Computed values

formula; space group; case; method; remark; result; measured
post-perovskite Fe2O3; Cmcm; -; PET-OMat-S (machine-learned potential); -; V/N 9.9 Å^3/atom; Fe2O3 (R-3c): volume 10.09 Å³/atom (diffraction)
Au5AsS4; P-1; -; PET-MAD-S 1.6 (machine-learned potential); -; V/N 20.7 Å^3/atom; -
SbAs7O12; #1; -; SevenNet-0+D3(BJ) (machine-learned potential); -; lowest zone-centre optic mode frequency (negative when imaginary) 36.74 cm-1; -
Ca3Ag4In2; #12; -; r2SCAN meta-GGA; -; density of states N(E) averaged over approximately E_F ± 0.2 eV 0.523 states/eV per atom; -
Li2CdSiS2Se2; #9; -; MS2; doubtful: it includes the strain energy of another functional's geometry; heat of formation -0.95 eV per atom; -
Ba2AuAg3Ge4; #115; at a pressure of 1.5 GPa; PET-OMat-S (machine-learned potential); -; V/N 23.2 Å^3/atom; -
FeSi5; #140; -; r2SCAN meta-GGA; -; density of states N(E) averaged over approximately E_F ± 0.4 eV 0.452 states/eV per atom; -
bismuthinite (Bi2S3); Pnma; at 2 GPa; B3PW91; -; calculated E_g^dir 2.346 eV; Bi2S3 (Pnma): smallest direct gap 1.7 eV (electrodeposited film)
MgHg2S3; Cm; Imm2 order; SCAN+rVV10; -; calculated energy gap 0.84 eV; -
C3HClTe3; P21/c; at 4 GPa; r²SCAN+D3(BJ); -; "cell parameter a 3.952 Å; b-axis length 11.02 Å; c 14.18 Å; crystal density 4.898 g/cc; average nearest-neighbor distance 1.673 Å"; -
SrMn2F6; #162; -; LMBJ; doubtful; electron effective mass 6.83 m0; -
Sr2SiPtO6; #87; -; DFT (PBEsol); -; bulk modulus 190 GPa; -
Hf5Ga4; P63/mcm; -; vdW-DF3-opt2; -; heat of formation -0.46 eV per atom; -
Cu7Cd; #225; at a pressure of 5 GPa; r2SCAN meta-GGA; -; "cell parameter a 7.305 Å; crystal density 9.496 g/cc; average nearest-neighbor distance 2.583 Å; distance from copper to the closest atom in its first coordination shell 2.583 Å; d_max from Cu to its first coordination shell 2.583 Å; volumetric strain -3.171 %"; -
Co2Ag3Al3; #123; at a pressure of 10 GPa; r²SCAN+rVV10; -; magnetic moment 0.23 Bohr magnetons per atom; -
Ag4SeF2; #139; -; r2SCAN meta-GGA; -; V/N 20.7 Å^3/atom; -
Mg3ZnGa2P2N8; #1; -; HSE06 hybrid DFT; -; calculated energy gap 3.96 eV; -
Be2Ge2P3As; C2; -; PET-MAD-S 1.6 (machine-learned potential); -; "G_Hill 59.43 GPa; polycrystalline Young's modulus (Hill) 142.6 GPa; Hill-averaged Poisson ratio 0.200; longitudinal sound speed in the polycrystalline material 6.465 km/s; transverse sound velocity v_t of the polycrystalline aggregate 3.960 km/s; Debye temperature Θ_D from the average sound velocity 495.4 K"; -
Zr2VAl3; #166; ferromagnetic configuration; DFT-LDA; -; calculated energy gap 0.00 eV; -
LiSr2AuO4; #123; biaxial ε_∥ = -2%, (001) plane; r2SCAN meta-GGA; -; calculated E_g^dir 1.748 eV; -
VCrNi12In2; I4/mmm; -; r2SCAN meta-GGA; -; "crystal density 9.162 g/cc; average nearest-neighbor distance 2.481 Å; cell parameter a 5.115 Å; c 14.37 Å; average distance from the Cr site to its 12 nearest neighbors 2.496 Å"; -
Co2PtNi3; #156; -3.6% (0001) biaxial strain, out-of-plane dimension fixed; MACE-MPA-0 (machine-learned potential); -; "E_strain 58.21 meV/atom; avg. in-plane stress (+ = tension) -24.07 GPa"; -
LiSbS2; #62; at a pressure of 3 GPa; HSE06 hybrid DFT; -; "calculated E_g^dir 2.448 eV; median optical excitation energy 5.282 eV"; -
TlFeH6; R-3; -; PBEsol+SOC; not the ground state; magnetic moment 0.23 Bohr magnetons per atom; -
TiNi2Si3; #160; -; PET-OMat-S (machine-learned potential); without LO-TO splitting; maximum zone-center phonon frequency (no LO-TO splitting) 360 cm-1; -
C2H6Cl5TaTe; #36; at a pressure of 3 GPa; rVV10; without LO-TO splitting; maximum zone-center phonon frequency (no LO-TO splitting) 3121 cm-1; -
BiPTe3; #160; -; PET-OMAD-S+D3(BJ) (machine-learned potential); -; heat of formation -0.03 eV per atom; -
KGaGeO4; #82; -; MACE-MPA-0 (machine-learned potential); -; bulk modulus 46 GPa; -
Nb7Ni; R-3m; -; HSE06 hybrid DFT; -; density of states N(E) averaged over approximately E_F ± 0.4 eV 0.769 states/eV per atom; -
C6H5NO3; P21/m; at 4 GPa; CAM-B3LYP; -; calculated E_g^dir 6.818 eV; -
BClBrI; #11; -; HSE06+D3; -; "cell parameter a 6.727 Å; b-axis length 7.354 Å; c 6.760 Å; crystal density 2.859 g/cc; average nearest-neighbor distance 1.867 Å; β (conventional cell) 118.5 °"; -
tetragonal CsPbBr3; -; -3% [001] uniaxial strain, lateral dimensions fixed; TASK; -; direction-averaged hole mass m_h (harmonic mean) 0.246 m0; unstrained CsPbBr3 (Pnma): hole mass 0.26 m_e (angle-resolved photoelectron spectroscopy)